Task: estimate the r2SCAN result for orthorhombic Nb1 Ti3 in Amm2.
Answer: volume per atom 17.4 Å^3/atom

Q: What does HSE06 give for trigonal Bi2 O6 U1 in P-3m1?
A: The volume per atom is 13.7 Å^3/atom.

Q: What does PET-OMat-S+D3(BJ) (machine-learned potential) give for monoclinic Hf2 Pt1 S2 Se4 in Cm?
A: The volume per atom is 22.2 Å^3/atom.

Task: estimate the HSE06 result for monoclinic ordered MgGa0.5AlIn0.5O4 in Cm.
Answer: volume per atom 10.4 Å^3/atom

Q: What does PET-OMat-S (machine-learned potential) give for orthorhombic Ba1 Mg5 Pt2 in Immm?
A: The volume per atom is 24.0 Å^3/atom.

Q: What does PBEsol give for monoclinic Al5 Ga1 P6 Si6 in Cm?
A: The volume per atom is 20.3 Å^3/atom.

Task: estimate the rVV10 result for tetragonal Ta3 Te2 in I4/mmm.
Answer: volume per atom 23.2 Å^3/atom

Q: What does PBEsol give for tetragonal Bi2 I1 Nd1 O4 in P4/mmm?
A: The volume per atom is 18.5 Å^3/atom.
In experiments on it, the volume is 18.84 Å³/atom (diffraction).

Q: What does r2SCAN give for tetragonal Ba1 Cr2 O8 Pb1 in I-4?
A: The volume per atom is 14.9 Å^3/atom.

Task: estimate the r2SCAN result for Ag4Al in I4/m.
Answer: volume per atom 16.8 Å^3/atom

Q: What does SevenNet-0 (machine-learned potential) give for ReCr2O6 in P42/mnm?
A: The volume per atom is 10.8 Å^3/atom.
Experimentally, it has a volume of 10.22 Å³/atom (diffraction).

Q: What does PBEsol give for tetragonal ordered Si0.25Ge0.75O2 in P-4?
A: The volume per atom is 15.8 Å^3/atom.

Task: estimate the r²SCAN+D3(BJ)-ATM result for PdGaAl in I4mm.
Answer: volume per atom 14.8 Å^3/atom

Q: What does PBEsol give for CoPt4 in R-3m?
A: The volume per atom is 14.3 Å^3/atom.

Task: estimate the PET-OMAD-S (machine-learned potential) result for AgIn2AsTe2 in I-4m2.
Answer: volume per atom 31.5 Å^3/atom

Task: estimate the PBEsol result for orthorhombic O3 Sr1 in Aea2.
Answer: volume per atom 14.0 Å^3/atom